DFT results

Task: estimate the HSE06 hybrid DFT result for CdZnSe2 (P3m1).
Answer: calculated smallest direct gap 1.479 eV
Experiment gives CdZnSe2 (alloy, F-43m) a band gap of 2.1 eV (experimental value quoted from Adachi's 2009 compilation).

Task: estimate the r2SCAN0 result for AgS2TaO7 (Cmcm).
Answer: calculated smallest direct gap 4.562 eV

Task: estimate the HSE06 hybrid DFT result for NaCl-type radium oxide.
Answer: calculated smallest direct gap 3.124 eV, shear modulus (Hill average) 32.90 GPa, Young's modulus (Hill average) 84.94 GPa, elastic constant C11 113.1 GPa, elastic constant C12 44.95 GPa and elastic constant C44 32.14 GPa

Q: What does HSEsol give for SbN3 (R3)?
A: The calculated smallest direct gap is 1.623 eV.

Task: estimate the GW (G₀W₀@PBE) result for Na2HgSiS3Se (Cm).
Answer: calculated smallest direct gap 2.867 eV

Q: What does HSE06 hybrid DFT give for In3N2P (Cmc21)?
A: The calculated smallest direct gap is 0.984 eV and the hole mass (harmonic mean over directions) is 0.215 m_e.

Q: What does PBE0 give for Ca3Mg2Li2P4 (P-3m1)?
A: The calculated smallest direct gap is 3.508 eV and the median energy of the optical transitions is 5.784 eV.

Task: estimate the DFT (PBEsol) result for Cs2CdGeTe4 (I-42m).
Answer: calculated smallest direct gap 1.030 eV

Q: What does HSE06 hybrid DFT give for BaNb6O16 (Amm2)?
A: The calculated smallest direct gap is 3.828 eV.

Task: estimate the DD-r2SCANH result for Fr3YLu2S6 (C2/m) (pressurized to 4 GPa).
Answer: calculated smallest direct gap 3.942 eV

Q: What does DFT-LDA give for CSe2 (carbon diselenide) (P4_2/mnm) (pressurized to 6 GPa)?
A: The calculated smallest direct gap is 1.156 eV.

Q: What does revM11 give for CaHfPb2O6 (F-43m)?
A: The calculated smallest direct gap is 9.912 eV and the median energy of the optical transitions is 14.36 eV.

Task: estimate the HSE06 hybrid DFT result for ordered In0.6Al0.3Ga0.1P (Pm) ((100) biaxial strain, ε_∥ = -4.5%, ε_⊥ = 0).
Answer: calculated smallest direct gap 1.804 eV, hole mass (harmonic mean over directions) 0.285 m_e, energy relative to the unstrained cell 59.57 meV/atom and mean in-plane stress, positive in tension -9.877 GPa

Q: What does HSE06+D3(BJ) give for C5H5BrNO4Re (P-1) (pressurized to 1 GPa)?
A: The calculated smallest direct gap is 4.226 eV.

Task: estimate the HSE12 result for C5N4 (R3c).
Answer: calculated smallest direct gap 8.155 eV and median energy of the optical transitions 10.91 eV

Q: What does HSE06+D3(BJ) give for C6H8N2O2 (P21/c) (at 4.5 GPa)?
A: The calculated smallest direct gap is 3.181 eV.

Q: What does PBE0 give for B1 beryllium monoxide?
A: The calculated smallest direct gap is 11.53 eV.
In experiments on BeO (P63mc), the band gap is 10.6 eV.

Task: estimate the SCAN result for HfZr2PtS8 (P2/m).
Answer: calculated smallest direct gap 1.445 eV

Q: What does evGW@r2SCAN give for La4Y3AlO12 (P-1)?
A: The calculated smallest direct gap is 8.130 eV.

Task: estimate the GW (G₀W₀@HSE06) result for Au2CO3 (P2_1/m).
Answer: calculated smallest direct gap 2.963 eV

Q: What does HISS give for C18H10Cl2 (P-1) (pressurized to 1 GPa)?
A: The calculated smallest direct gap is 1.864 eV and the hole mass (harmonic mean over directions) is 2.565 m_e.

Task: estimate the HSE06+D3 result for AlS2 (P-1).
Answer: calculated smallest direct gap 2.576 eV, shear modulus (Hill average) 11.18 GPa, Young's modulus (Hill average) 27.70 GPa and Poisson's ratio (Hill average) 0.239

Q: What does HSE06 hybrid DFT give for PbS (P63mc) (+2% biaxial strain in the (0001) plane)?
A: The calculated smallest direct gap is 0.695 eV.
When unstrained PbS (rocksalt, Fm-3m) is measured, the smallest direct gap is 0.41 eV (300 K).

Task: estimate the HSE06 hybrid DFT result for Tl2HCl (P4/mmm).
Answer: calculated smallest direct gap 2.014 eV and hole mass (harmonic mean over directions) 0.332 m_e

Task: estimate the DD-RSH-CAM result for MgZn5Se2Te4 (P3m1) (-2.4% biaxial strain parallel to (0001)).
Answer: calculated smallest direct gap 1.818 eV

Task: estimate the TASK result for CsAlTe2 (Ama2).
Answer: calculated smallest direct gap 3.872 eV

Task: estimate the optB88-vdW result for ordered In0.6Al0.4As (R3m).
Answer: calculated smallest direct gap 0.388 eV

Q: What does HSE06 hybrid DFT give for Cu2GaAlSe4 (Aem2) (+3.6% biaxial strain in the (001) plane, other dimensions held)?
A: The calculated smallest direct gap is 0.680 eV.

Q: What does HISS give for Al2SiO5 (Cmcm) (on the lattice of Al2TiO5)?
A: The calculated smallest direct gap is 7.834 eV and the hole mass (harmonic mean over directions) is 1.739 m_e.
In experiments on unstrained Al2SiO5 (Pnma), the band gap is 9.1 eV (single crystal, XPS valence edge plus core-level electron energy loss onset).

Task: estimate the B1WC result for spinel cadmium indium oxide (Fd-3m) (pressurized to 4 GPa).
Answer: calculated smallest direct gap 2.478 eV

Q: What does DFT (PBEsol) give for SrPbF6 (strontium hexafluoroplumbate(IV)) (R-3)?
A: The calculated smallest direct gap is 3.776 eV.

Q: What does DFT-LDA give for Li2MgCl4 (Cmmm)?
A: The calculated smallest direct gap is 5.863 eV.